Sn₂KRbO₃ [R3̄m], +0.5% (0001) biaxial strain by PBEsol -> volume 22.2 Å³ per atom
Sn₂C₅Si [P3m1] by r²SCAN -> volume 12.4 Å³ per atom
ordered GaP₀.₅As₀.₅ [R3m] by PBEsol -> volume 21.4 Å³ per atom
NbTi₂N₃ [P3̄m1], -1.5% (0001) biaxial strain by PBE -> volume 9.8 Å³ per atom
AuSbSSe [Amm2], at a pressure of 1 GPa by PBEsol -> volume 20.9 Å³ per atom
ordered In₀.₅Ga₀.₅AlO₃ [R3], at a pressure of 6 GPa by PBE -> volume 9.8 Å³ per atom
Zr₃GeO₈ [I4̄2m] by MACE-MPA-0+D3(BJ) (machine-learned potential) -> volume 11.2 Å³ per atom [expt.: volume = 10.91 Å³/atom (diffraction)]
YLa [R3m], -0.5% (0001) biaxial strain by LDA -> volume 32.0 Å³ per atom
CoPtB₂ [Pmn2₁] by SevenNet-l3i5 (machine-learned potential) -> volume 9.6 Å³ per atom
ordered Mg₂Sn₀.₅Si₀.₅O₄ [P3m1] by rigid-ion Morse (force field) -> volume 11.7 Å³ per atom
FeNa₂CsO₃ [Pmmn] by PBE+U -> volume 18.4 Å³ per atom
HfSi₄C₅ [P3m1] by PET-OMat-S (machine-learned potential) -> volume 11.6 Å³ per atom
PtSn₄Se₁₀ [P3̄m1] by rev-vdW-DF2 -> volume 24.9 Å³ per atom
SrSeS [Cc] by MACE-MPA-0 (machine-learned potential) -> volume 28.2 Å³ per atom
Ge₂GaSb₃Se₈ [C222] by PET-OMat-S (machine-learned potential) -> volume 25.6 Å³ per atom
ordered Sn₀.₅Si₀.₅O₂ [F4̄3m] by PBE -> volume 22.8 Å³ per atom
ZrTiPt2Si4 [Pm], +1.5% biaxial strain in the (010) plane by PET-MAD-S 1.6 (machine-learned potential) -> volume 15.3 Å³ per atom
PdNi [P3̄m1] by MEAM (force field) -> volume 13.1 Å³ per atom
SnCdO₂ [I4mm] by PBEsol -> volume 18.0 Å³ per atom
nickel diarsenide [Fm3̄m], +1% axial strain in the [110] direction by PBEsol -> volume 16.1 Å³ per atom [expt.: unstrained NiAs2 (Pnnm): volume = 16.29 Å³/atom (diffraction)]
Sn [Pm-3m], started as R-3m by PBEsol -> volume 27.9 Å³ per atom [expt.: Sn (I41/amd): volume = 27.06 Å³/atom (298 K, diffraction)]
Ge₂CO₆ [C222], at a pressure of 7.5 GPa by r²SCAN -> volume 12.3 Å³ per atom
ordered Mg₀.₅Cd₀.₅Al₂O₄ [F4̄3m] by SevenNet-0 (machine-learned potential) -> volume 10.3 Å³ per atom
Pt₂Co₃Mn₃ [P4mm] by PBE (remark: not the ground state) -> volume 13.4 Å³ per atom
LiBeAs [P4/nmm], -2% uniaxial strain along [100] by LDA -> volume 13.5 Å³ per atom [expt.: unstrained LiBeAs (P4/nmm): volume = 14.57 Å³/atom (diffraction)]
marcasite-type RuSb2 [Pnnm], +1.5% biaxial strain in the (100) plane by r²SCAN -> volume 21.9 Å³ per atom [expt.: unstrained RuSb2 (Pnnm): volume = 21.05 Å³/atom (diffraction)]
corundum-type gallium(III) oxide, +2% axial strain in the [0001] direction by PBEsol -> volume 9.8 Å³ per atom [expt.: unstrained Ga2O3 (C2/m): volume = 10.44 Å³/atom (273 K, diffraction)]
V2Nb2MoC5 [R-3m] by PBE -> volume 10.2 Å³ per atom
ordered In₀.₂₅Ga₀.₂₅Al₀.₅Sb [P4̄m2] by PET-OMat-S (machine-learned potential) -> volume 31.7 Å³ per atom
TiBi₂MgS₆ [R3] by PBEsol -> volume 22.1 Å³ per atom
BaSrHf2O6 [P4/mmm], -1% uniaxial strain along [110] by PBE -> volume 14.4 Å³ per atom
1T-NbTe2 [P-3m1] by PBE+D3(BJ) -> volume 25.1 Å³ per atom [expt.: NbTe2 (C2/m): volume = 26.20 Å³/atom (diffraction)]